First-principles data

At the GGA-PBEsol level, Ga5P4As (R3m) (at 2 GPa) shows a unit-cell parameter a of 3.850 Å, a cell length c of 47.14 Å, a mass per unit volume of 4.507 g/cc, a mean nearest-neighbor separation of 2.346 Å, a shortest As–neighbor distance in the first coordination shell of 2.387 Å and a first-shell As bond distance (max.) of 2.424 Å.
At the GGA-PBE level, GeSiN2O (P21) shows a shortest O–neighbor distance in the first coordination shell of 1.641 Å.
At the DFT-LDA level, rhombohedral AgIn<sub>3</sub>O<sub>2</sub> (silver indium oxide) (#166) shows a mean atomic volume of 20.0 Å3/atom.
At the HSE06@PBE level, rhombohedral Al1 As1 Ga1 Sb1 (#160) (biaxial ε<sub>∥</sub> = +1%, (0001) plane) shows a calculated minimum direct band gap of 0.768 eV.
At the MACE-MPA-0 (machine-learned potential) level, DyGaO3 (R3c) shows a mean atomic volume of 11.7 Å3/atom.
At the GGA-PBEsol level, tetragonal Br1 Ca1 P1 Sr1 (#123) shows a second-order elastic constant C<sub>44</sub> of 20.05 GPa.
At the GGA-PBEsol level, orthorhombic PtNiGe<sub>2</sub> (platinum nickel germanide) (#31) (uniaxially strained by -2% along [010]) shows a mean atomic volume of 14.7 Å3/atom.
At the GGA-PBE level, monoclinic Sb1 Se5 Ta1 (#6) shows an average distance from the Sb site to its 6 nearest neighbors of 3.122 Å.
According to DFT-LDA, HfTi3O8 (C222) (+1.2% uniaxial strain along [010]) has a CBM effective mass of 0.64 mₑ.
At the GGA-PBEsol level, LiCa3MgB3N6 (R-3m) (+1.2% biaxial strain in the (0001) plane) shows a strain energy per atom of 2.208 meV per atom and an average in-plane normal stress (+ tensile, − compressive) of 2.452 GPa.
At the GGA-PBEsol level, monoclinic MgCd<sub>2</sub>ZnSe<sub>4</sub> (magnesium cadmium zinc selenide) (#8) shows a mass per unit volume of 4.984 g/cc, a mean nearest-neighbor separation of 2.527 Å, a unit-cell parameter a of 15.55 Å, a b of 4.195 Å, a cell length c of 7.286 Å and a lattice parameter β (conventional cell) of 117.9 deg.
At the PBE+D3 level, trigonal Al1 Ga5 N5 P1 (#156) (biaxial ε<sub>∥</sub> = +3%, (0001) plane) shows a mean density of states in a window of roughly ±0.4 eV centred on E<sub>F</sub> of 0.040 states/eV per atom, a strain energy per atom of 21.92 meV per atom and an average in-plane normal stress (+ tensile, − compressive) of 8.650 GPa.
At the HSE06@PBE level, Na2WO4 (Fd-3m) shows a calculated band-gap energy of 6.49 eV.
At the GGA-PBEsol level, monoclinic ordered GaP<sub>0.25</sub>As<sub>0.75</sub> (#6) shows a mean atomic volume of 22.0 Å3/atom.
In the lab, ZrSSe (P-3m1) shows a band gap of 1.46 eV (single crystal, n-type, approximate). At the WC level, ZrSSe (P3m1) shows a calculated band-gap energy of 0.43 eV.
According to MACE-MPA-0 (machine-learned potential), Mg2CdZnO4 (P3m1) has a mean atomic volume of 13.3 Å3/atom.
At the PET-MAD-S 1.6 (machine-learned potential) level, rhombohedral ordered ZnSe<sub>0.5</sub>Te<sub>0.5</sub> (#160) (biaxial ε<sub>∥</sub> = +1.2%, (0001) plane) shows a strain energy per atom of 2.623 meV per atom and an average in-plane normal stress (+ tensile, − compressive) of 1.312 GPa.
According to MACE-MPA-0 (machine-learned potential), CdHgZn2S4 (P3m1) (-1% biaxial strain in the (0001) plane) has a strain energy per atom of 1.478 meV per atom and an average in-plane normal stress (+ tensile, − compressive) of -1.030 GPa.
According to PET-OMat-S (machine-learned potential), cubic Li-Ag-Al compound Li<sub>2</sub>AgAl (#216) (in the Li<sub>2</sub>AgSn lattice) (remark: without LO-TO splitting) has a highest optical phonon frequency at Γ of 323 cm⁻¹.
Experiment gives HgTe (F-43m) a band gap of 0 eV (a semimetal, at an unstated temperature). At the WC level, cinnabar-type mercury(II) telluride shows a calculated minimum direct band gap of 0.566 eV.
According to GGA-PBEsol, tetragonal Ir-Co-Al compound IrCo<sub>2</sub>Al (#123) has a second-order elastic constant C<sub>12</sub> of 85.73 GPa, a second-order elastic constant C<sub>13</sub> of 207.8 GPa, a second-order elastic constant C<sub>33</sub> of 269.3 GPa, a second-order elastic constant C<sub>44</sub> of 174.1 GPa, a direction-averaged Drude plasma frequency of 5.220 eV and an ω<sub>p</sub> (basal plane) of 5.738 eV.
According to GGA-PBE, orthorhombic NbTi<sub>3</sub>O<sub>8</sub> (niobium titanium oxide) (#21) has a formation enthalpy of -2.93 eV per atom.
At the GGA-PBE level, orthorhombic N2 O1 Ti2 (#36) (uniaxially strained by -1% along [001]) (remark: doubtful) shows a hole effective mass (harmonic mean over directions) of 1.892 mₑ.
At the DFT-LDA level, clinopyroxene calcium magnesium disilicate shows an average distance from the Mg site to its 6 nearest neighbors of 2.047 Å.
In experiments on unstrained SrMoO4 (scheelite, I41/a), a = 5.36, c = 11.94 Å. In experiments on unstrained SrMoO4 (tetragonal, I41/a), the density is 4.701 g/cm³ (298 K). According to GGA-PBE, scheelite-type strontium molybdate(VI) (uniaxially strained by +3% along [001]) has a unit-cell parameter a of 5.430 Å, a cell length c of 12.56 Å, a mass per unit volume of 4.441 g/cc, a mean nearest-neighbor separation of 1.928 Å, a shortest Mo–neighbor distance in the first coordination shell of 1.787 Å and a first-shell Mo bond distance (max.) of 1.787 Å.
According to GGA-PBEsol, HfVTiO6 (P3m1) has a mean density of states in a window of roughly ±0.2 eV centred on E<sub>F</sub> of 0.301 states/eV per atom, a spin polarisation in the vicinity of the Fermi level of 100 % and a maximum atom-resolved spin moment of 0.998 Bohr magnetons.
According to HSE, orthorhombic HfZr<sub>2</sub>TiO<sub>8</sub> (hafnium zirconium titanium oxide) (#21) (biaxial ε<sub>∥</sub> = -3%, (001) plane) has a calculated minimum direct band gap of 4.460 eV.
At the GGA-PBEsol level, orthorhombic HfTaN<sub>2</sub> (hafnium tantalum nitride) (#38) shows a mean density of states in a window of roughly ±0.4 eV centred on E<sub>F</sub> of 0.317 states/eV per atom.
Experiment gives unstrained TiO2 (rutile, P42/mnm) a highest zone-centre phonon of 24.78 THz (B2g mode, Raman scattering). According to MACE-MPA-0 (machine-learned potential), tetragonal titanium(IV) oxide (TiO<sub>2</sub>) (#136) (in the SnO<sub>2</sub> lattice) (remark: without LO-TO splitting) has a highest optical phonon frequency at Γ of 615 cm⁻¹.
At the r²SCAN level, a sheet of ordered InTe<sub>0.5</sub>Se<sub>0.5</sub> (remark: doubtful) shows an electron affinity (EA) of 4.09 eV.
According to GGA-PBEsol, Hf3NiSi4 (Pm) has a mean density of states in a window of roughly ±0.2 eV centred on E<sub>F</sub> of 0.461 states/eV per atom.
According to GGA-PBE, Ir2GaAs (P-6m2) has a mean atomic volume of 16.7 Å3/atom.